First-principles data

With DFT-LDA, we obtain for orthorhombic Ti₅Ga [Cmmm] a calculated E_gap of 0.00 eV.
With HSE, we obtain for tetragonal CdZnTe₂ [I4̄2d] a calculated E_gap of 1.81 eV.
With HSE, we obtain for B3 AlSb a calculated E_gap of 1.78 eV. Measurements on it find a band gap of 1.63 eV (300 K, bulk).
With r²SCAN, we obtain for monoclinic Pb₃ZnSTe₂Se [Pm] a calculated E_gap of 1.00 eV.
Calculations on tetragonal Au₃InAl₂ [P4/mmm] with r²SCAN yield a calculated E_gap of 0.00 eV.
With GW (G₀W₀@r²SCAN), we obtain for cubic HfAuAl [F4̄3m] a calculated E_gap of 0.97 eV.
Calculations on monoclinic Zr₃S₂Se₂Te₂ [C2/m] with HSE06+D3(BJ) yield a calculated E_gap of 0.00 eV.
Calculations on rhombohedral CdBe₃Te₄ [R3m] with revM06 yield a calculated E_gap of 3.37 eV.
With LDA (VWN), we obtain for CrNbC2 [Pmm2] a calculated E_gap of 0.00 eV.
With HSE, we obtain for rhombohedral MoW₃Se₁₂ [R3̄] a calculated E_gap of 0.00 eV.
Calculations on Pt3Pd [I4/mmm] (+1.5% biaxial strain in the (001) plane) with LDA (VWN) yield a calculated E_gap of 0.00 eV.
With GGA-PBEsol, we obtain for tetragonal BaPdSiGe₂ [I4mm] (+1% biaxial strain in the (100) plane) a calculated E_gap of 0.00 eV.
With mTASK, we obtain for spinel Ni₂GeO₄ (+2% biaxial strain in the (001) plane) a calculated E_gap of 2.73 eV.
With optB88-vdW, we obtain for 2H-WSe₂ (+1.5% shear strain between [11-20] and [0001]) a calculated E_gap of 0.99 eV. As measured, unstrained WSe2 (P63/mmc) has a band gap of 1.22 eV (indirect).
Calculations on monoclinic Ti₂SSeTe₂ [Pm] (on the lattice of Hf2SSeTe2) with LDA+SOC yield a calculated E_gap of 0.00 eV.
With HSE03, we obtain for layered hexagonal MgMoN₂ (+1.6% biaxial strain in the (11-20) plane) a calculated E_gap of 1.16 eV.
With HSE, we obtain for tetragonal MnRh₂Al₃ [P4/mmm] (+2% biaxial strain in the (110) plane) a calculated E_gap of 0.00 eV.
Calculations on tetragonal CsGaF₄ [P4/mmm] with HSE yield a calculated E_gap of 7.70 eV.
Calculations on monoclinic Ca₂SnGeSe₄ [P2/m] (-1.5% biaxial strain in the (001) plane) with DD-PBE0 yield a calculated E_gap of 1.51 eV.
Calculations on trigonal ZrTiRuN₃ [P312] with HSE yield a calculated E_gap of 0.00 eV.
Calculations on CuAuAl2S4 [I-4] with RS-DDH yield a calculated E_gap of 2.58 eV.
With optB88-vdW, we obtain for triclinic SeOF₂ [P1] (at 1 GPa) a calculated E_gap of 3.61 eV.
With B3LYP+SOC, we obtain for rhombohedral Cd₆ZnS₇ [R3m] a calculated E_gap of 2.40 eV.
With vdW-DF3-opt1, we obtain for trigonal TePI [P3m1] (on the lattice of TeAsI) a calculated E_gap of 0.73 eV.
With HSE, we obtain for NaLiPbGeS4 [I-4] a calculated E_gap of 3.08 eV.
Calculations on Mg2Pd2Al [Immm] (+0.5% uniaxial strain along [001]) with HSE yield a calculated E_gap of 0.00 eV.
Calculations on monoclinic Al₃GaTeSe₂S [Pm] with HSE06+D3(BJ) yield a calculated E_gap of 1.62 eV.
With GW (G₀W₀@HSE06), we obtain for AgCd2GaSe4 [I-42m] a calculated E_gap of 1.68 eV. Measurements on AgCd2GaSe4 (Pmn21) find a band gap of 1.7 eV (293 K, optical absorption edge).
Calculations on W6GeSi2 [P-62m] with HSEsol yield a calculated E_gap of 0.00 eV.
With RS-DDH, we obtain for InAl2N3 [P-3m1] (at 6 GPa) a calculated E_gap of 4.10 eV.
Calculations on Ti3AlC [Pm-3m] with BEEF-vdW yield a calculated E_gap of 0.00 eV.
Calculations on tetragonal WRuPtNi [I4̄m2] with GGA-PBEsol yield a calculated E_gap of 0.00 eV.